- MoGeSi in I4mm, (110) surface, slab thickness = 7.0 Å: DFT-PBE workfunction 4.21 eV
- ordered Mg0.5Zn0.5O in P3m1, (11-20) surface, slab thickness = 4.9 Å: HSE06@PBE calculated minimum direct energy gap 3.732 eV; vs lab value: Mg0.5Zn0.5O (alloy, P63mc): band gap = 4.5 eV (film)
- HfCoNiSi2 in P4/nmm, (100) surface, slab thickness = 7.4 Å: DFT-r2SCAN average distance from each atom to its closest neighbor 2.310 Å, height difference between the highest and lowest nuclei in the film 6.021 Å, minimum interatomic distance 2.171 Å
- dicobalt germanide in Pnma, (010) surface, slab thickness = 7.6 Å: PET-OMat-S (machine-learned potential) surface energy σ 1.82 J m-2
- FeCoNi2 in Pmmm, (110) surface, slab thickness = 4.0 Å: DFT (LDA) average DOS within approximately ±0.2 eV of the Fermi level 1.072 states/eV per atom, spin polarisation near the Fermi level -58.76 %, maximum atom-resolved spin moment 2.672 μB
- In3BN4 in P-43m: PET-OMAD-S (machine-learned potential) Voigt–Reuss–Hill shear modulus 85.62 GPa, Young's modulus (Voigt–Reuss–Hill average) 220.0 GPa, highest Γ-point phonon frequency of the simulation cell 685.9 cm-1, mixing energy relative to BN and InN in the F-43m structure 280.7 meV/atom
- SnGe2S3 in P3m1, (11-20) surface, slab thickness = 7.7 Å: LAK (remark: doubtful: it includes the strain energy of another functional's geometry) surface energy σ -0.21 J m-2
- Hf2TiS6 in C2/m, sheet, 2 layers: DFT (LDA) calculated minimum direct energy gap 0.411 eV
- potassium in Fm-3m: DFT-PBE average DOS within approximately ±0.4 eV of the Fermi level 0.806 states/eV per atom
- CrNbC2 in P-6m2: DFT-PBE calculated E_gap 0.00 eV
- ZrO2 in Pnma, (010) surface, 5.1 Å film: PBE0@PBE calculated minimum direct energy gap 5.990 eV; vs lab value: bulk ZrO2 (monoclinic, P21/c): smallest direct gap = 5.3 eV (electron energy loss spectroscopy)
- ZrHf2SiO8 in Pmmm: DFT-PBE E_form -3.03 eV/atom